## NaCdSb (P63/mmc)
rSCAN results
volume: 28.8 Å³ per atom

## Zn3PCl3 (Pm)
PET-OMat-S (machine-learned potential) results
volume: 25.3 Å³ per atom

## HfSi3CGe3 (Pmm2)
MACE-MPA-0 (machine-learned potential) results
volume: 19.6 Å³ per atom

## SnCdNaKS4 (I-4)
r²SCAN+D3(BJ)-ATM results
volume: 26.1 Å³ per atom

## GaIn3As2PSb (Cm)
HSE06 results
volume: 27.8 Å³ per atom

## Al6RhNi3Nb2 (I4mm)
r²SCAN+rVV10 results
volume: 13.6 Å³ per atom

## KC2N2Br (C2/m)
PET-MAD-S 1.6 (machine-learned potential) results
volume: 24.5 Å³ per atom

## CuNiLaSi (P63mc)
r2SCAN results
volume: 18.1 Å³ per atom

## TaScP (P4/nmm)
MS-PBEl results
volume: 17.4 Å³ per atom

## Cs4H4TeS3 (Cm)
r2SCAN results
volume: 29.9 Å³ per atom

## CrAs2 (C2/m)
HSE06 results
volume: 14.6 Å³ per atom

## ZnLiCsO2 (I-4m2)
PBEsol results
volume: 14.8 Å³ per atom

## Ru3NbTaTi (P3m1)
HSE06 results
volume: 15.1 Å³ per atom

## AuScTe2 (R-3m)
r2SCAN results
volume: 32.8 Å³ per atom

## 9R-RuBaO3 (R-3m)
r²SCAN+SOC results
volume: 13.7 Å³ per atom
experiment: volume 13.78 Å³/atom (diffraction)

## GaPt2Mg (P4/mmm)
OFR2 results
volume: 14.7 Å³ per atom

## NbTaW2Mo4 (P4/mmm)
r2SCAN results
volume: 16.2 Å³ per atom

## ZnCaAsF (P4/nmm)
r2SCAN results
volume: 17.3 Å³ per atom

## ZnCuNb (Cmcm)
MACE-MPA-0 (machine-learned potential) results
volume: 15.0 Å³ per atom

## khatyrkite (CuAl2)
PET-OMAD-S (machine-learned potential) results
volume: 14.5 Å³ per atom
experiment: volume 14.96 Å³/atom (diffraction)

## TaHfV2N4 (Pmm2)
MACE-MPA-0 (machine-learned potential) results
volume: 10.2 Å³ per atom

## ReWTa4 (P4/mmm)
r²SCAN+rVV10 results
volume: 16.8 Å³ per atom

## In4GaP5 (I-4), -4.5% uniaxial strain along [100]
MACE-MPA-0 (machine-learned potential) results
volume: 25.1 Å³ per atom

## SnPb4S4Se (R-3m), (0001) biaxial strain, ε = +2%
PET-MAD-S 1.6 (machine-learned potential) results
volume: 27.4 Å³ per atom

## HgCu2SiSTeSe2 (Cm)
r2SCAN results
volume: 22.9 Å³ per atom

## In2TeSe (R3m)
LDA results
volume: 30.5 Å³ per atom

## TiGe3O8 (C222)
PBEsol results
volume: 10.8 Å³ per atom

## Be3HgS3Se (R3m), -2% [11-20] uniaxial strain
PET-MAD-S 1.6+D3(BJ) (machine-learned potential) results
volume: 17.1 Å³ per atom

## AlCuNi2 (Fmmm)
r2SCAN results
volume: 11.2 Å³ per atom

## rock-salt ScS
mBEEF results
volume: 17.9 Å³ per atom
experiment: volume 17.23 Å³/atom (diffraction)

## HfBaP2 (R-3m)
OFR2 results
volume: 23.9 Å³ per atom

## CuAu-type InCuS2, (110) biaxial strain, ε = +3%
PBEsol results
volume: 21.1 Å³ per atom
experiment: unstrained InCuS2 (I-42d): volume 21.22 Å³/atom (diffraction)